Compound  Symmetry  Case  measured  Functional  Remark  Result
SrPt3In2  P6/mmm  -  -  HSE06  -  formation energy from the elements -0.80 eV/atom
tetragonal SrTaO3  P4/mbm, no. 127  -  -  LDA  -  formation energy from the elements -3.25 eV/atom
AcRhH6  R-3m  -1% biaxial strain in the (0001) plane  -  HSE06  without LO-TO splitting  top zone-centre optical mode 2017 cm-1
rhombohedral HfSn2O6  R-3, no. 148  P = 2 GPa  -  HSE06+D3(BJ)  -  lowest zone-centre optic mode frequency (negative when imaginary) 47.80 cm-1
cubic IrPdCuGa  F-43m, no. 216  -  -  SOGGA  -  average DOS within approximately ±0.2 eV of the Fermi level 0.357 states/eV per atom; mean carrier speed at the Fermi energy 5.589 10⁵ m/s; Hill shear modulus 76.64 GPa; Hill Young's modulus EH 206.8 GPa; single-crystal elastic constant C11 278.8 GPa; single-crystal elastic constant C12 203.8 GPa
tetragonal Ag5Cu4  I4/mmm, no. 139  -  -  r2SCAN  -  lowest zone-centre optic mode frequency (negative when imaginary) 78.68 cm-1
triclinic Ca4AsP11  P1, no. 1  (100) biaxial strain, ε∥ = +2%, ε⊥ = 0  -  DSH  -  computed band gap Eg 1.99 eV
orthorhombic LaTaO4  Cmc2_1, no. 36  -1.5% (100) biaxial strain  unstrained LaTaO4 (P21/c): highest zone-centre phonon = 832 cm⁻¹ (polycrystal, 97.5% dense, infrared reflectivity fit)  r2SCAN  without LO-TO splitting  top zone-centre optical mode 842 cm-1
trigonal Hf2TiPt9  P-3m1, no. 164  -2.25% (0001) biaxial strain  -  r2SCAN  -  average volume per atom 15.3 A^3/atom
wurtzite AlAs  -  -  AlAs (F-43m): volume = 22.67 Å³/atom (diffraction)  SCAN  -  average volume per atom 22.9 A^3/atom
triclinic Al4Se5S  P1, no. 1  -  -  PBEsol  -  electron effective mass m* 0.20 m0
Mg3CdZn2Se6  P1  -  -  PBEsol  -  isotropic aggregate VS 2.054 km/s; Debye characteristic temperature from elastic data 234.6 K; direction-averaged hole mass mh (harmonic mean) 0.337 m0
hexagonal ZrOsGe  P-62m, no. 189  -  -  SevenNet-l3i5 (machine-learned potential)  -  formation energy from the elements -0.62 eV/atom
In3BN3P  P3m1  +1% biaxial strain in the (11-20) plane  -  N12  -  lowest zone-centre optic mode frequency (negative when imaginary) 59.61 cm-1
cubic Si3As4  Fd-3m, no. 227  -  -  LDA  -  average DOS within approximately ±0.4 eV of the Fermi level 0.432 states/eV per atom
delafossite ScCuO2  R-3m  -2.4% uniaxial strain along [1-100]  unstrained ScCuO2 (R-3m): volume = 12.75 Å³/atom (diffraction)  rVV10  -  average volume per atom 13.0 A^3/atom